crystal & symmetry & case & functional & remark & result & experiment \\
\hline
2H-InCuO2 & P6_3/mmc, No. 194 & biaxial ε_∥ = -1.2%, (0001) plane & r²SCAN+rVV10 & without LO-TO splitting & top optical phonon 737 cm⁻¹ & unstrained InCuO2 (3-layer polytype, R-3m): highest zone-centre phonon 678 cm⁻¹ (powder, Raman) \\
alpha-Si3N4 & - & biaxial ε_∥ = -1.5%, (10-10) plane & HSE06@PBE & - & theoretical band gap 6.0 eV & unstrained Si3N4 (P31c): optical gap 5.6 eV (powder, diffuse reflectance edge) \\
Co2KRbO4 & P-1, No. 2 & - & PBE+U & - & largest spin moment on one atom 2.870 μB & - \\
Ti2SrBaO6 & Fm-3m, No. 225 & ε_[111] = +1.5%, uniaxial & rigid-ion Morse (force field) & - & lowest optical phonon at the zone centre (negative if imaginary) 124.0 cm⁻¹ & - \\
CuGaSiO4 & Cc & +0.5% biaxial strain in the (001) plane & r2SCAN meta-GGA & - & energy relative to the unstrained cell 0.319 meV/atom; mean in-plane stress, positive in tension 0.894 GPa & - \\
SnCdTl2Te4 & I-42m, No. 121 & ε_[110] = +1.5%, uniaxial & MACE-MPA-0 (machine-learned potential) & - & energy relative to the unstrained cell 0.536 meV/atom; uniaxial stress, positive in tension 0.323 GPa & - \\
ZnCdSSe & P3m1, No. 156 & constrained to the HgZnSSe lattice & HSE06@PBE & - & theoretical band gap 2.2 eV & Cd0.5Zn0.5S0.5Se0.5 (wurtzite, P63mc): band gap 2.43 eV (film, 300 K, optical transmission) \\
MoPtS3Se & Pm & - & DFT (PBEsol) & doubtful: it includes the strain energy of another functional's geometry & energy of formation -0.4 eV per atom & - \\
ordered InP0.5As0.5 & P-4m2, No. 115 & biaxial ε_∥ = -2%, (100) plane & DFT-LDA & - & lattice constant c 5.811 Å; density 5.469 g/cm³; mean distance to the nearest neighbour 2.531 Å; shortest distance from In to its first shell of neighbours 2.512 Å; longest distance from In to its first shell of neighbours 2.585 Å; strain normal to the (100) plane 1.561 % & - \\
ScBAs2 & Cm, No. 8 & biaxial ε_∥ = +1.5%, (001) plane & DFT (PBE) & - & density of states within about 0.4 eV of the Fermi level 0.255 states/eV per atom & - \\
PbAu2Ca2 & P4/mbm, No. 127 & ε_[110] = +1%, uniaxial & r2SCAN meta-GGA & - & density of states within about 0.2 eV of the Fermi level 0.392 states/eV per atom; uniaxial stress, positive in tension 0.610 GPa & - \\
layered perovskite Nb2Sr2O7 & Cmc2_1, No. 36 & biaxial ε_∥ = -0.5%, (100) plane & r2SCAN meta-GGA & - & lattice constant a 3.976 Å; lattice constant b 26.77 Å; lattice constant c 5.708 Å; density 5.172 g/cm³; mean distance to the nearest neighbour 2.013 Å; shortest distance from Nb to its first shell of neighbours 1.818 Å & Nb2Sr2O7 (Cmc21): a = 3.933, b = 26.726, c = 5.683 Å (diffraction, on the paper's own axes); unstrained Nb2Sr2O7 (Cmc21): density 5.1 g/cm³ (X-ray density) \\
wurtzite BeO & - & - & DFT (PBE) & - & shear modulus (Hill average) 153.7 GPa; Young's modulus (Hill average) 370.3 GPa; elastic constant C11 427.5 GPa; elastic constant C12 117.0 GPa; elastic constant C13 82.76 GPa & shear modulus 162 GPa, Young's modulus 345 GPa (ceramic, 99.5% pure), C11 460 GPa (from X-ray data), C12 127 GPa (bromellite), C13 88 GPa (bromellite) \\
ZrSi & Fm-3m, No. 225 & constrained to the ZrAs lattice & rVV10 & - & bulk modulus 91 GPa & - \\
Ti3Nb3Ga2 & Pmm2 & - & PET-MAD-S 1.6 (machine-learned potential) & - & lowest optical phonon at the zone centre (negative if imaginary) 78.21 cm⁻¹ & - \\
Hf3TiAl2C2 & P3m1 & +1.5% biaxial strain in the (10-10) plane & r2SCAN meta-GGA & - & volume 16 Å³ per atom & - \\
rock salt RbBr & Fm-3m, No. 225 & biaxial ε_∥ = +1.5%, (110) plane & DFT (PBE) & - & hole mass (harmonic mean over directions) 1.678 m_e; energy relative to the unstrained cell 1.162 meV/atom; mean in-plane stress, positive in tension 0.305 GPa & - \\
Co3Fe4Mn & Cmm2, No. 35 & - & MEAM (force field) & without LO-TO splitting & top optical phonon 301 cm⁻¹ & - \\
Al6CuCo & P-6m2, No. 187 & under 2.5 GPa pressure & RPBE & - & density of states within about 0.2 eV of the Fermi level 0.406 states/eV per atom & - \\
ordered In1.5Ga0.5S3 & R3, No. 146 & - & PET-OMAD-S+D3(BJ) (machine-learned potential) & - & bulk modulus 86 GPa & - \\
YSc3GaN5 & R3m & on the lattice of YSc3InN5 & DFT (PBE) & - & mean electron mass 0.32 electron masses & - \\
zinc blende CuCl & F-43m, No. 216 & - & PBEsol+D3(BJ) & - & hole mass (harmonic mean over directions) 0.687 m_e & hole mass 2 m_e \\
Ge2InSb3Se8 & C222 & - & MACE-MPA-0 (machine-learned potential) & - & energy of formation -0.2 eV per atom & - \\
CaPd5 & P6/mmm & -0.8% biaxial strain in the (0001) plane & DFT (PBEsol) & without LO-TO splitting & top optical phonon 294 cm⁻¹ & - \\
NbN & Fm-3m & - & DFT (PBEsol) & - & density of states within about 0.2 eV of the Fermi level 0.439 states/eV per atom; mean Fermi velocity 8.746 10⁵ m/s; shear modulus (Hill average) 147.8 GPa; Young's modulus (Hill average) 387.1 GPa; elastic constant C11 746.8 GPa; elastic constant C12 133.5 GPa & shear modulus 165 GPa (Voigt average of elastic constants measured by neutron scattering), Young's modulus 360 GPa (cubic, 298 K), C11 608 GPa (295 K, neutron scattering), C12 134 GPa (295 K, neutron scattering) \\
TiSiO4 & Cmmm, No. 65 & -2.25% [100] uniaxial strain, lateral dimensions fixed & RPBE & - & energy relative to the unstrained cell 7.578 meV/atom; uniaxial stress, positive in tension -11.35 GPa & - \\
AlGa3As3Sb & P3m1, No. 156 & - & DFT (PBEsol) & - & bulk modulus 63 GPa & - \\
TiZr2HfO8 & Pm, No. 6 & - & DFT (PBEsol) & - & lattice constant a 6.350 Å; lattice constant b 3.943 Å; lattice constant c 9.461 Å; density 3.763 g/cm³; mean distance to the nearest neighbour 1.930 Å; β of the conventional cell 90.00 ° & - \\
InBN2 & P3m1, No. 156 & constrained to the GaBN2 lattice & r2SCAN meta-GGA & - & mean electron mass 0.33 electron masses & - \\
Ti2WMoS8 & P3m1 & - & HSEsol & - & theoretical band gap 0.0 eV & - \\
ordered Ta0.5Nb0.5N & Pmm2, No. 25 & - & DFT (PBEsol) & doubtful: it includes the strain energy of another functional's geometry & energy of formation -1.4 eV per atom & - \\
SnPbRb2Br6 & P4/mmm, No. 123 & - & PET-OMat-S+D3(BJ) (machine-learned potential) & without LO-TO splitting & top optical phonon 160 cm⁻¹ & - \\